| formula | symmetry | system | theory | remark | calculated energy gap [eV] | measured |
|---|---|---|---|---|---|---|
| tetragonal CsLiMnAs2 | I-4m2, no. 119 | - | r2SCAN meta-GGA | - | 0.00 | - |
| Sr2HoOsO6 | I4/m | - | HSE06 hybrid DFT | 4f levels left out | 2.14 | - |
| triclinic Ca4AlSi3 | P-1, no. 2 | - | r2SCAN meta-GGA | - | 0.00 | - |
| orthorhombic ruthenium monosilicide (RuSi) | Pnma, no. 62 | - | r2SCAN meta-GGA | - | 0.00 | RuSi (P213): band gap 0.31 eV (activated resistivity) |
| tetragonal La3Sc2Al2BO12 | I41/acd, no. 142 | - | HSE06 hybrid DFT | - | 4.28 | - |
| monoclinic BTe | C2/m, no. 12 | - | HSE06+D3 | - | 1.82 | - |
| tetragonal BaSnN2 | P4/nmm, no. 129 | - | HSE06 hybrid DFT | - | 1.03 | - |
| orthorhombic Na4NbAlAs4 | I222, no. 23 | - | r2SCAN meta-GGA | - | 0.81 | - |
| tetragonal lead-tin yellow type I (Pb2SnO4) | P42/mbc, no. 135 | start: r²SCAN | GW (G0W0 from r2SCAN) | - | 3.82 | - |
| Sc5Ir3 | P63/mcm | - | r2SCAN meta-GGA | - | 0.00 | - |
| ThAl4C4 | I4/m | - | r2SCANh | - | 0.61 | - |
| orthorhombic LiAl7O2N6 | Pmc21, no. 26 | - | HSE06 hybrid DFT | - | 5.46 | - |
| monoclinic Be2B2O5 | P21, no. 4 | - | HSE06 hybrid DFT | - | 10.05 | - |
| tetragonal Cu2ZnGeTe4 | I-42m, no. 121 | - | HSE06 hybrid DFT | - | 0.38 | - |
| tetragonal Be2Si2C3 | I-4m2, no. 119 | - | HSE06 hybrid DFT | - | 1.01 | - |
| orthorhombic ordered In0.75Ga0.25N | Pmn21, no. 31 | - | HSE06 hybrid DFT | - | 1.12 | - |
| orthorhombic Ba24Zr3RuO31S | Pmm2, no. 25 | - | HSE06 hybrid DFT | - | 2.33 | - |
| Zn3Be4O7 | P63 | - | DD-RSH-CAM with spin-orbit coupling | - | 6.88 | - |
| K2NaAlAs2 | Ibam | - | HSE06 hybrid DFT | - | 1.95 | - |
| tetragonal lithium tellurate (Li2TeO4) | P4122, no. 91 | - | DD-r2SCANH with spin-orbit coupling | - | 6.18 | - |
| rhombohedral Cs2Sr3Si4Te4O24 | R-3, no. 148 | - | HSE06 hybrid DFT | - | 4.75 | - |
| tetragonal Y2Ta2O5N2 | I4122, no. 98 | - | HSE06 hybrid DFT | - | 3.80 | Y2Ta2O5N2 (Fd-3m): optical gap 2.2 eV (powder) |
| orthorhombic KTiON | Pca21, no. 29 | - | r2SCAN meta-GGA | - | 2.87 | - |
| orthorhombic Zn6As3Br2Cl | Pbam, no. 55 | - | HSE06 hybrid DFT | - | 2.49 | - |